* GaAu (Pnma, no. 62): PET-MAD-S 1.6 (machine-learned potential) cell volume per atom 17.8 Å³/atom; vs experimental value: volume = 17.14 Å³/atom (diffraction)
* BiSbTe₃, freestanding sheet: r²SCAN+D3(BJ) (remark: doubtful) IP 5.25 eV